Simulation summary

monoclinic NbRh (space group P2/m, monoclinic), at 6 GPa by PET-OMat-S (machine-learned potential) -> volume per atom 15.6 Å3/atom [measured: NbRh (P4/mmm) at ambient pressure: volume 15.38 Å³/atom (diffraction)]
monoclinic SnPtS2Te2 (space group P2/m, monoclinic) by r²SCAN+D3(BJ) -> volume per atom 25.8 Å3/atom
rhombohedral GeAs2Te4 (space group R-3m, rhombohedral), -1.2% biaxial strain in the (0001) plane by LDA -> volume per atom 26.4 Å3/atom
triclinic Mo4Ag (space group P-1, triclinic) by HSE06 -> volume per atom 15.8 Å3/atom
orthorhombic H2HgNCl (space group Pmma, orthorhombic), -1% uniaxial strain along [010] by SCAN+rVV10 -> volume per atom 14.9 Å3/atom
cubic LiNbRhTl (space group F-43m, cubic) by PBE0 -> volume per atom 15.8 Å3/atom
monoclinic Cs2NaInBr4 (space group P2/m, monoclinic) by PBEsol -> volume per atom 37.8 Å3/atom
tetragonal MgGa2SnN4 (space group I-42m, tetragonal) by PBEsol -> volume per atom 12.6 Å3/atom
tetragonal LaSc4 (space group I4/mmm, tetragonal), +1.2% uniaxial strain along [001] by PBEsol -> volume per atom 25.7 Å3/atom
Nb5In (space group P4/mmm) by TM -> volume per atom 18.3 Å3/atom
rhombohedral CaS (space group R3m, rhombohedral) by r2SCAN -> volume per atom 23.5 Å3/atom [measured: CaS (Fm-3m): volume 23.03 Å³/atom (diffraction)]
cubic Li3VTe4 (space group P-43m, cubic) by rev-vdW-DF2 -> volume per atom 33.2 Å3/atom